{"compound": "alpha-HGaO2", "system": "-0.75% uniaxial strain parallel to [010]", "method": "DFT-PBEsol", "remark": "doubtful", "directionally averaged hole effective mass (harmonic mean) [m0]": 1.573}
{"compound": "PtCoGe2", "space_group": "Pmc21, No. 26", "method": "DFT-PBE", "volumetric mass density [g/cm³]": 11.07, "mean NN distance [Å]": 2.401, "lattice constant a [Å]": 3.561, "b-axis length [Å]": 6.174, "unit-cell edge length c [Å]": 5.451, "mean bond length between the Co site and its 6 nearest neighbours [Å]": 2.419}
{"compound": "CuO (cupric oxide)", "space_group": "P42/mmc, No. 131", "system": "+2% uniaxial strain parallel to [110]", "lab value": "unstrained CuO (monoclinic tenorite, C2/c): highest zone-centre phonon = 633.5 cm⁻¹ (powder, in situ Raman)", "method": "AM05", "remark": "without LO-TO splitting", "highest optical phonon frequency at Γ [cm⁻¹]": 547}
{"compound": "ordered In0.75Ga0.25As", "space_group": "R3m, No. 160", "system": "under biaxial strain of +0.8% in the (0001) plane", "method": "DFT-r2SCAN", "strain perpendicular to the (0001) plane [%]": -0.442}
{"compound": "GeSSe", "system": "atomically thin sheet, strained -0.8% along both in-plane axes", "method": "DFT-r2SCAN", "remark": "doubtful", "E_vac − E_CBM [eV]": 5.5}
{"compound": "Ti2CS MAX phase", "system": "external pressure of 2 GPa", "lab value": "Ti2CS (P63/mmc) at ambient pressure: volume = 12.49 Å³/atom (diffraction)", "method": "PET-OMAD-S (machine-learned potential)", "volume per atom [Å^3/atom]": 12}
{"compound": "HfNb3C4", "space_group": "Pmmn, No. 59", "method": "MACE-MPA-0 (machine-learned potential)", "volume per atom [Å^3/atom]": 12}
{"compound": "Au2Bi2PNCl2", "space_group": "R3m, No. 160", "system": "external pressure of 1.5 GPa", "method": "DFT-PBE", "density of electronic states g(E) within roughly 0.2 eV on either side of the Fermi level [states/eV per atom]": 0.312}